With vdW-DF2, we obtain for tetragonal Ni-Pd-Cu-In compound Ni2PdCuIn8 in P422, #89 a density of states within about 0.4 eV of the Fermi energy of 0.533 states/eV per atom.

With r2SCAN+SOC, we obtain for paraelectric LN (remark: doubtful) a me* of 0.62 m₀.

Calculations on rhombohedral Ni-Cu compound Ni3Cu2 in R-3m, #166 with HSE06 (remark: doubtful: it includes the strain energy of another functional's geometry) yield a ΔEf of -0.03 eV atom⁻¹.

Calculations on tetragonal Zr-W-Zn compound Zr5WZn2 in I4/mmm, #139 with MS-B86bl yield a density of states within about 0.2 eV of the Fermi energy of 1.080 states/eV per atom.

Calculations on monoclinic Ba-Eu-Cu-Al compound BaEu2Cu6Al3 in C2/m, #12 (+3.6% biaxial strain in the (010) plane) with r2SCAN yield a calculated energy gap of 0.00 eV.

With HSE06, we obtain for cubic sodium molybdenum indium fluoride NaMoIn2F6 in Fm-3m, #225 a total magnetic moment per atom of 0.30 μB per atom.

Calculations on orthorhombic AsCu2Ga4PSe4 in C222, #21 with PET-OMAD-S (machine-learned potential) yield a cell volume per atom of 21.4 Å³/atom.

Calculations on orthorhombic cadmium germanium diphosphide in Amm2, #38 with r2SCAN-L (remark: doubtful: it includes the strain energy of another functional's geometry) yield an energy relative to the I-42d ordering of 127.1 meV atom⁻¹.

Calculations on orthorhombic copper indium tin antimonide Cu6In2SnSb in Pmm2, #25 with PET-OMat-S (machine-learned potential) (remark: without LO-TO splitting) yield a top zone-centre optical mode of 223 cm^-1.

In the lab, Rb2TeCl6 (Fm-3m) shows a volume of 29.66 Å³/atom (diffraction). Calculations on vacancy-ordered double perovskite rubidium hexachlorotellurate(IV) in Fm-3m, #225 with vdW-DF2 yield a cell volume per atom of 31.9 Å³/atom.

With PBEsol+D3(BJ), we obtain for triclinic C4H5N3O2 in P1, #1 (at 4 GPa) a reciprocal of the direction-averaged inverse hole effective mass of 1.433 m₀.

With HSE06, we obtain for orthorhombic MnO8Sc2Te in Cmmm, #65 (spins alternating (001) planes) a calculated energy gap of 2.54 eV.

Calculations on MgCdZn4Te6 in Cm with LC-ωPBE yield a calculated energy gap of 6.72 eV.

Calculations on triclinic C7H8O2Te in P-1, #2 (at 1 GPa) with HSE06+D3(BJ) yield a me* of 1.84 m₀.

Calculations on rhombohedral AsCl3H4Pb in R3, #146 with PBEsol yield a reciprocal of the direction-averaged inverse hole effective mass of 0.203 m₀.

With OFR2, we obtain for tetragonal vanadium(III) oxyfluoride in P4_12_12, #92 a total magnetic moment per atom of 0.67 μB per atom.